LDA run on LaMnSi in P4/nmm, No. 129, ferromagnetic finished: D(E) averaged from about 0.4 eV below to about 0.4 eV above E_F = 0.961 states/eV per atom, spin polarization ratio near the Fermi energy = -39.97 %, largest on-site spin moment = 1.687 Bohr magnetons; vs measured: LaMnSi (P4/nmm): ordered moment 3.27 μB (powder, for Mn, 1.4 K, neutron diffraction)
GGA-PBE run on Pt3Bi2Se2 in I213, No. 199, +2% strain along [110], no Poisson relaxation finished: D(E) averaged from about 0.4 eV below to about 0.4 eV above E_F = 0.284 states/eV per atom, total energy per atom referenced to zero strain = 2.316 meV per atom, uniaxial stress (+ tensile, − compressive) = 1.575 GPa